Q: What does GAM give for In3AlAs2Sb2 (P3m1) (at 6 GPa)?
A: The wavenumber of the lowest-lying optical phonon at the Brillouin zone centre (negative if imaginary) is 20.36 1/cm.

Task: estimate the r²SCAN result for SrC₂ (#12).
Answer: static ε_r 8.5

Q: What does WC give for ZnTe (P6422) (+1.5% uniaxial strain along [0001])?
A: The E_strain is 1.183 meV atom⁻¹ and the σ (uniaxial, tension positive) is 1.030 GPa.

Task: estimate the r²SCAN result for Rh (#166).
Answer: average volume per atom 13.8 A^3/atom
Experiment gives Rh (Fm-3m) a volume of 13.75 Å³/atom (diffraction).

Q: What does GGA-PBEsol give for LaLu₃S₄F₄ (#44)?
A: The average volume per atom is 16.5 A^3/atom.

Task: estimate the DFT-LDA result for Y2Sc6C (Fm-3m) (on the lattice of Y2Sc6O).
Answer: density of electronic states g(E) within roughly 0.2 eV on either side of the Fermi level 1.620 states/eV per atom

Task: estimate the GGA-PBEsol result for ordered In₀.₂Ga₀.₂Al₀.₆P (#44).
Answer: wavenumber of the lowest-lying optical phonon at the Brillouin zone centre (negative if imaginary) 63.67 1/cm, average ε_∞ 9.249 and orientationally averaged refractive index in the long-wavelength limit 3.041

Task: estimate the PBEsol+SOC result for Mn₃Ge (#194).
Answer: density of electronic states g(E) within roughly 0.2 eV on either side of the Fermi level 1.273 states/eV per atom, largest atomic spin magnetic moment 1.463 μ_B and maximum absolute site-resolved orbital moment m_orb 0.013 μ_B
When it is measured, the ordered moment is 2.2 μB (for Mn, give or take 0.1, at 10 K, by polarised neutron diffraction, on a single crystal).

Q: What does HISS give for ordered Hg₀.₈Mg₀.₂S (#160)?
A: The computed bandgap is 1.17 eV.

Q: What does HSE give for AlHCl (#139) (on the lattice of InHCl)?
A: The computed bandgap is 3.21 eV.

Task: estimate the N12 result for CaS₂ (#71).
Answer: static ε_r 12.2

Task: estimate the HSE result for Sr₂AlNbO₆ (#123).
Answer: computed bandgap 1.92 eV